| Formula | Symmetry | System | Method | Remark | Result | experiment |
|---|---|---|---|---|---|---|
| tetragonal Ba-Ca-Mg compound BaCa<sub>4</sub>Mg | P4/mmm | magnesium-site silver (Ag<sub>Mg</sub>), sublattice concentration 1/4 | PBEsol | - | mean density of states in a window of roughly ±0.4 eV centred on E<sub>F</sub> 1.223 states/eV per atom | - |
| CsCl-type rhodium aluminide | - | rhodium-site lead (Pb<sub>Rh</sub>), sublattice concentration 1/16 | HSE06 | - | mean density of states in a window of roughly ±0.4 eV centred on E<sub>F</sub> 0.280 states/eV per atom | - |
| tetragonal vanadium monoxide(001) surface | P4/nmm | 13.4 Å slab | r2SCAN | doubtful | work function 2.90 eV | - |
| trigonal Ca-Mn-Bi compound CaMn<sub>2</sub>Bi<sub>2</sub> | P-3m1 | - | rSCAN | - | maximum site-projected spin moment 4.264 μB | ordered moment = 3.85 μB (trigonal CaAl2Si2-type, for Mn, neutron diffraction) |
| monoclinic Y-Pt-Ni compound Y<sub>3</sub>Pt<sub>2</sub>Ni(001) surface | P2<sub>1</sub>/m | 10.5 Å slab | r2SCAN | - | nearest-neighbor distance averaged over all atoms 2.780 Å; slab thickness d between the centres of the outermost atoms 9.393 Å; closest atom–atom distance 2.676 Å | - |
| orthorhombic Mg-Hf-Pd compound MgHfPd<sub>2</sub> | Cmmm | - | HSE12 | - | calculated band gap E<sub>g</sub> 0.00 eV | - |
| tetragonal Mn-Ga-Sn compound MnGaSn(001) surface | I4/mmm | 18.3 Å slab | HSE06 | doubtful | work function 4.73 eV | - |
| monoclinic Sr-Pt-Al compound Sr<sub>2</sub>Pt<sub>2</sub>Al<sub>3</sub> | C2/m | - | PET-MAD-S 1.6 (machine-learned potential) | - | Voigt–Reuss–Hill shear modulus 39.78 GPa; VRH-averaged elastic modulus E 100.2 GPa; Hill-averaged Poisson ratio 0.260; polycrystalline longitudinal sound velocity 4.225 km/s; polycrystalline shear wave velocity 2.407 km/s; elastic Debye temperature θ<sub>D</sub> 282.8 K | - |
| Bi4Si3O12 | I-43d | Rh substituting for Si, 1 in 6 | revM11 | doubtful | calculated largest eigenvalue gap in the neighborhood of the Fermi level 7.959 eV | undoped Bi4Si3O12 (I-43d): optical gap = 4.35 eV (single crystal, transmission cut-off wavelength) |
| monoclinic CsRbAg<sub>2</sub>HfSe<sub>4</sub> | P2 | neutral cesium vacancy (V<sub>Cs</sub>), 36-site supercell, all Δμ = 0 relative to the elemental phases | PBEsol | - | energy of formation 3.08 eV | - |
| tetragonal ZrPt<sub>7</sub>Si<sub>2</sub> (zirconium platinum silicide) | I4/mmm | (100)-oriented surface, 6.0 Å slab | optB88-vdW | doubtful: it includes the strain energy of another functional's geometry | surface energy γ 2.11 J/m^2 | - |
| LaScAl4 | Pmma | Ga substituting for Al (site 1 of 3), 1 in 16 | r2SCAN | - | mean density of states in a window of roughly ±0.4 eV centred on E<sub>F</sub> 0.510 states/eV per atom | - |